First-principles data

Task: estimate the PBE result for GePbCSn (space group #156) (+3% (0001) biaxial strain) (remark: doubtful).
Answer: mean Fermi speed 3.446 10⁵ m/s

Task: estimate the PET-OMAD-S (machine-learned potential) result for LiGa2As2 (space group #65).
Answer: lowest zone-center optical phonon frequency (negative if imaginary) -196.9 cm⁻¹

Task: estimate the rigid-ion Morse (force field) result for ordered Ge0.25Si0.75O2 (space group #160).
Answer: mean atomic volume 17.9 Å³/atom

Q: What does PBEsol give for NaVO2 (space group #12)?
A: The unit-cell edge length a is 5.073 Å, the cell length b is 2.905 Å, the lattice parameter c is 5.700 Å, the density is 4.394 g/cc, the mean distance to the closest neighbouring atom is 2.087 Å and the angle between the a and c axes of the conventional cell is 107.6 °.
In the lab, NaVO2 (C2/m) shows a = 5.176, b = 3.008, c = 5.634 Å (powder, 91.5 K, diffraction, on the paper's own axes).

Task: estimate the r2SCAN result for Cd5HgSe3Te3 (space group #8) (+1% uniaxial deformation along [100]).
Answer: mean atomic volume 32.2 Å³/atom

Q: What does HSEsol give for MgAgP (space group #189) (remark: doubtful: the step to a band edge, which was taken from another method's bands, may not hold here)?
A: The calculated VBM–CBM gap is 0.00 eV.

Q: What does r2SCAN give for diopside (CaMgSi2O6) (space group C2/c) (+1% biaxial strain in the (001) plane)?
A: The calculated VBM–CBM gap is 5.83 eV.

Task: estimate the PBE result for an isolated sheet of In4TeSeS2 (uniaxial strain εyy = -1%, y in-plane and ⊥ shortest lattice vector).
Answer: hole effective mass (harmonic mean over directions) 0.286 m₀, strain-induced change in total energy 0.721 meV atom⁻¹ and uniaxial stress (tension positive) -0.466 N/m

Q: What does PBE give for CoAuCuIn (space group #216) (-3.6% (110) biaxial strain)?
A: The net spin moment is 0.10 μB/atom.

Q: What does PET-OMat-S (machine-learned potential) give for In5GaP6 (space group #6)?
A: The mean atomic volume is 25.5 Å³/atom.

Task: estimate the AM05 result for ordered Mo0.625W0.375 (space group #229).
Answer: DOS within ~0.2 eV of EF 0.570 states/eV per atom

Q: What does PBE0 give for MgTiO3 (space group Pm-3m)?
A: The calculated minimum direct band gap is 4.425 eV.
When MgTiO3 (R-3) is measured, the band gap is 3.7 eV (298 K).

Task: estimate the PBEsol result for La4Mn3FeSi4 (space group #25) (+3% (001) biaxial strain).
Answer: DOS within ~0.4 eV of EF 0.994 states/eV per atom, spin polarization around the Fermi energy -35.94 %, maximum local spin moment 1.673 μB, strain-induced change in total energy 9.494 meV atom⁻¹ and average in-plane normal stress (+ tensile, − compressive) 2.721 GPa

Q: What does PET-OMat-S (machine-learned potential) give for SbAlNP (space group P3m1)?
A: The lowest zone-center optical phonon frequency (negative if imaginary) is 110.1 cm⁻¹.

Task: estimate the PBEsol result for SnS2 (stannic sulfide) (space group #136).
Answer: mean atomic volume 23.3 Å³/atom

Q: What does PBEsol give for ErNbO4 (erbium orthoniobate) (space group #119)?
A: The ΔHf is -3.02 eV atom⁻¹.